First-principles data

According to HSE06+D3(BJ), C18H12N2Se2 (P-1) (remark: doubtful: it relaxed to a cell whose proportions differ from the given one's by over 8%) has a V/N of 10.8 Å^3/atom.
At the hybrid DFT (HSE06) level, Al8PAs5Sb2 (R3m) (under biaxial strain of +1% in the (11-20) plane, other dimensions fixed) shows a calculated band-gap energy of 1.12 eV.
At the BEEF-vdW level, AuCuIn2Sn4 (P3m1) (remark: doubtful) shows a DOS within ~0.2 eV of E_F of 0.431 states/eV per atom.
According to r²SCAN+D3(BJ), C6H18Si2S (C2/c) has a ΔE_f of -0.30 eV atom⁻¹.
At the DFT (PBEsol) level, CoO (F-43m) (spins up-up-down-down) (remark: doubtful) shows a total magnetic moment per atom of 0.00 Bohr magnetons per atom.
According to vdW-DF3-opt1, Mn6O (P-31m) (uniaxially strained by -0.75% along [11-20]) has a DOS within ~0.2 eV of E_F of 1.125 states/eV per atom.
According to DFT-LDA, ordered InP0.5Sb0.5 (P-4m2) has a lowest Γ-point phonon frequency excluding acoustic modes (imaginary reported as negative) of 32.21 cm⁻¹.
At the hybrid DFT (HSE06) level, La4Ga2O (I4/mmm) shows a DOS within ~0.2 eV of E_F of 0.438 states/eV per atom.
At the r²SCAN+SOC level, CsBe4As3 (P4/mmm) shows an electron band mass of 0.36 m₀.
At the vdW-DF-cx level, Al5PAs4 (R-3m) (+2.4% uniaxial strain along [0001]) shows a DOS within ~0.2 eV of E_F of 0.343 states/eV per atom.
At the hybrid DFT (HSE06) level, AgGaTe2 (P-4m2) shows a strong-absorption edge at α = 10 × 10⁴ cm⁻¹ of 1.893 eV, a reflectivity at 589 nm of 26.98 %, an index of refraction n for 589 nm light of 3.040, an extinction coefficient k at 589 nm of 0.576, an index of refraction n for 193 nm light of 1.907 and an extinction coefficient k at 193 nm of 2.345. Experimentally, AgGaTe2 (chalcopyrite, I-42d) has a refractive index of 3.3.
According to DFT (r2SCAN), NbCo2 (C2/m) (remark: doubtful: it relaxed to a cell whose proportions differ from the given one's by over 8%) has a DOS within ~0.2 eV of E_F of 0.630 states/eV per atom, a spin polarization around the Fermi energy of 7.15 %, a Voigt–Reuss–Hill shear modulus of 50.98 GPa, an aggregate Young's modulus Y (VRH) of 140.4 GPa, a maximum spin magnetic moment on a single atom of 1.684 μB and a VRH Poisson's ratio of 0.377. Measurements on NbCo2 (Fd-3m) find a Young's modulus of 290 GPa (nanoindentation).
According to DFT (PBEsol), Cu3AsSe4 (Pm) has a DOS within ~0.2 eV of E_F of 0.585 states/eV per atom.
At the DFT-LDA level, HfO2 (Pbca) (remark: doubtful: it includes the strain energy of another functional's geometry) shows a ΔE_f of -3.96 eV atom⁻¹. Measurements on HfO2 (phase not stated) find a formation enthalpy of -1145.5 kJ/mol.
According to DFT (r2SCAN), Ir3CuAl4 (I4/mmm) (I4/mmm chemical order, 50% hetero-pairs) has a DOS within ~0.4 eV of E_F of 0.239 states/eV per atom and an energy relative to the P4/mmm ordering of 0.056 meV atom⁻¹.
At the DFT-LDA level, Cu4CoSi2S7 (C2) (remark: not the ground state) shows a total magnetic moment per atom of 0.21 Bohr magnetons per atom.
At the DFT (r2SCAN) level, SrBaNb2O6 (P4/mmm) shows a V/N of 13.5 Å^3/atom.
At the r²SCAN+D3(BJ) level, CS2 (Cmce) (remark: doubtful) shows a harmonic mean of the directional hole effective masses of 1.233 m₀.
According to r²SCAN+rVV10, CaH2Se2 (P-3m1) (in the CaH2S2 lattice) has a Voigt–Reuss–Hill shear modulus of 11.69 GPa, an aggregate Young's modulus Y (VRH) of 31.70 GPa, an elastic stiffness coefficient c11 of 54.21 GPa, an elastic stiffness coefficient c12 of 34.79 GPa and an elastic stiffness coefficient c13 of 25.93 GPa.
According to hybrid DFT (HSE06), Heusler MnCo2Sn (under biaxial strain of +1.5% in the (111) plane, other dimensions fixed) has a DOS within ~0.2 eV of E_F of 0.638 states/eV per atom, a spin polarization around the Fermi energy of -57.39 % and a maximum spin magnetic moment on a single atom of 3.853 μB. As measured, unstrained MnCo2Sn (L2_1, Fm-3m) has an ordered moment of 4 μB (for Mn).
At the hybrid DFT (HSE06) level, Ca2SiO4 (I4/mmm) (under 16 GPa pressure) shows an a-axis lattice constant of 3.471 angstrom, a c-axis length of 11.39 angstrom, a D_calc of 4.168 g/cm^3 and a mean nearest-neighbor separation of 1.892 angstrom. When Ca2SiO4 (I4/mmm) at ambient pressure is measured, a = 3.564, c = 11.66 Å (powder). When Ca2SiO4 (form I, monoclinic, P21/c) at ambient pressure is measured, the density is 3.27 g/cm³.
At the hybrid DFT (HSE06) level, antiperovskite Sr3SnO (Pm-3m) (+4.5% shear strain between [110] and [001]) shows a calculated minimum direct band gap of 0.196 eV, a total energy per atom referenced to zero strain of 7.371 meV atom⁻¹ and a τ of 1.934 GPa.
According to DFT (r2SCAN), La2Pt3Pd4 (Fmmm) has an a-axis lattice constant of 5.293 angstrom, a b-axis length of 9.330 angstrom, a c-axis length of 13.78 angstrom, a D_calc of 12.57 g/cm^3 and a mean nearest-neighbor separation of 2.759 angstrom.
At the DFT (PBEsol) level, Mg3RuPd2Si3 (P-62m) (remark: without LO-TO splitting) shows an ω_max(Γ) of 374 cm⁻¹.